Calculated properties

- AgBS₂ (I4̄2d): PET-OMAD-S (machine-learned potential) average volume per atom 15.7 Å³/atom
- Co₂Pt₂PdNi (C2/m), +0.5% equibiaxial strain in (001): MACE-MPA-0 (machine-learned potential) average volume per atom 13.5 Å³/atom
- thallium tantalum selenide (I4̄3m): PET-OMat-S (machine-learned potential) average volume per atom 32.9 Å³/atom
- Cd4ZnS2Te3 (R3m): PBE average volume per atom 30.6 Å³/atom
- Cs₂ZrBr₃I₃ (R3m), +2% equibiaxial strain in (0001): r²SCAN average volume per atom 43.3 Å³/atom
- Ag₂Ga₂Se₃Te (P3m1): r2SCAN+D3(BJ) average volume per atom 26.5 Å³/atom
- Ag₂CdPb (Fm3̄m): PBEsol average volume per atom 20.8 Å³/atom
- PdNi₇Ge₄Si₄ (Pm), +1.5% equibiaxial strain in (001): PBE average volume per atom 13.5 Å³/atom
- TaNbC (P3m1), -3% biaxial strain in the (11-20) plane: PBE average volume per atom 13.5 Å³/atom
- WSe3 (P4/nmm): PBE (remark: doubtful) average volume per atom 38.1 Å³/atom
- InGaO3 (R3c), +3% biaxial strain in the (0001) plane: AM05 average volume per atom 11.6 Å³/atom; vs measured: unstrained InGaO3 (P63/mmc): volume = 11.42 Å³/atom (diffraction)
- zinc telluride (F4̄3m): PBEsol average volume per atom 27.9 Å³/atom; vs measured: volume = 28.22 Å³/atom (diffraction)
- Zr₃Al₃C₅ (P6₃/mmc): PBEsol average volume per atom 12.0 Å³/atom
- β-tin nitride, -1% equibiaxial strain in (0001): SCAN average volume per atom 16.4 Å³/atom
- TiW (P2₁/m), +1% equibiaxial strain in (001): PBEsol average volume per atom 15.9 Å³/atom
- In₃AlO₆ (R3), uniaxial [11̄00] strain of +0.75%: SevenNet-0 (machine-learned potential) average volume per atom 12.0 Å³/atom
- InGa₂Al₃Sb₆ (Pm): MACE-MPA-0 (machine-learned potential) average volume per atom 30.8 Å³/atom
- CaHfFe₄ (P6̄m2), non-spin-polarized: PBEsol average volume per atom 13.7 Å³/atom
- Hf₄FeSb₂ (I4/mcm): PBE average volume per atom 21.9 Å³/atom
- HfZr3Se8 (C2/m), +2.4% uniaxial strain along [100]: r²SCAN average volume per atom 26.5 Å³/atom
- SrPbTi₂O₆ (P4/mmm), -1% equibiaxial strain in (001): MACE-MPA-0+D3(BJ) (machine-learned potential) average volume per atom 12.0 Å³/atom
- HfSiC₂ (P6₃mc): PBEsol average volume per atom 13.0 Å³/atom
- L12 ScIr₃ (Pm3̄m): SevenNet-0 (machine-learned potential) average volume per atom 15.4 Å³/atom
- Sr₃ZrRuO₇ (I4mm), at a pressure of 4 GPa: r²SCAN average volume per atom 13.7 Å³/atom
- lithium chromium oxide (C2/m): PET-OMat-S (machine-learned potential) (remark: doubtful) average volume per atom 9.2 Å³/atom; vs measured: LiCrO2 (R-3m): volume = 8.76 Å³/atom (diffraction)
- Pt₃Zn₃Ge₂ (Pm), -2.4% equibiaxial strain in (001): PBEsol average volume per atom 15.5 Å³/atom
- ScNbO4 (Cmmm): SevenNet-l3i5 (machine-learned potential) average volume per atom 12.3 Å³/atom
- Ag₂Cu₇Sn₂Bi (P3m1): SevenNet-l3i5 (machine-learned potential) (remark: doubtful: it relaxed to a cell whose proportions differ from the given one's by over 8%) average volume per atom 16.5 Å³/atom
- ScSb₃SeTe₅ (Cm): PBE+D3(BJ) average volume per atom 29.3 Å³/atom
- HfZrSe₂Te₂ (Pm), uniaxial [001] strain of -1.6%: LDA average volume per atom 25.6 Å³/atom
- indium sulfide (R3̄m), -1.5% equibiaxial strain in (0001): r2SCAN+rVV10 average volume per atom 22.1 Å³/atom; vs measured: unstrained In2S3 (R-3c): volume = 21.83 Å³/atom (diffraction)
- tungsten digermanide (I4/mmm): SevenNet-l3i5 (machine-learned potential) average volume per atom 15.4 Å³/atom